Br8PbTeTl4 in No. 82 was studied in r2SCAN+rVV10, where its volume equals 31.8 Å³/atom.
Within r²SCAN, F3Mg2NbO2 in No. 31 is found to have a volume of 10.9 Å³/atom.
Within r²SCAN, ZrNi2B2C in P4/nmm is found to have a volume of 10.1 Å³/atom.
Within r²SCAN, AgIn2NaS4 in No. 74 is found to have a volume of 20.3 Å³/atom.
Within r2SCAN+rVV10, MgS4Sb2 in No. 166 is found to have a volume of 22.6 Å³/atom.
Within r²SCAN, AsGeTe in No. 52 is found to have a volume of 31.5 Å³/atom.
Within r2SCAN+U, tetragonal strontium nickel tungstate is found to have a volume of 12.3 Å³/atom. As measured, Sr2NiWO6 (I4/m) has a volume of 12.22 Å³/atom (diffraction).
AlGa3K4O8 in No. 29 was studied in r²SCAN, where its volume equals 14.9 Å³/atom.
Within r²SCAN, Sc2IrAl in Fm-3m is found to have a volume of 17.7 Å³/atom.
La2O10Se3 in No. 15 was studied in r²SCAN, where its volume equals 14.9 Å³/atom.
Within r²SCAN, Li3O8Ti5 in No. 5 is found to have a volume of 8.9 Å³/atom.
Within r²SCAN, O6SnTa2 in No. 13 is found to have a volume of 14.6 Å³/atom. In the lab, O6SnTa2 (Cc) shows a volume of 12.85 Å³/atom (diffraction).
Within r²SCAN, RuSn2 in No. 64 is found to have a volume of 20.8 Å³/atom. Measurements on RuSn2 (I4/mcm) find a volume of 19.37 Å³/atom (diffraction).
Within HSE06+D3, Al4P6S18 in No. 5 is found to have a volume of 19.5 Å³/atom.
Within GGA-PBEsol, BBeNZr2 in No. 160 is found to have a volume of 11.5 Å³/atom.
S4SnZn2 in No. 121 was studied in r²SCAN, where its volume equals 22.5 Å³/atom.
AgGaP4SiSn in No. 82 was studied in r²SCAN, where its volume equals 21.4 Å³/atom.
As6MgPt in No. 148 was studied in r²SCAN, where its volume equals 21.1 Å³/atom.
B2CsHfO9RbW in No. 4 was studied in r²SCAN, where its volume equals 18.2 Å³/atom.
Within r²SCAN, N2WZr2 in No. 129 is found to have a volume of 12.9 Å³/atom.
Within r²SCAN, tetragonal Mo5Si3 in I4/mcm is found to have a volume of 14.2 Å³/atom. Experiment gives it a volume of 14.17 Å³/atom (diffraction).
chalcopyrite LiInS2 in I-42d was studied in r²SCAN, where its volume equals 22.8 Å³/atom. In the lab, LiInS2 (Pna21) shows a volume of 22.43 Å³/atom (diffraction).
Within HSE06, CaTa3ON5 in Cmcm is found to have a volume of 12.2 Å³/atom.
Within r²SCAN, CaCu4Si3 in No. 123 is found to have a volume of 15.1 Å³/atom.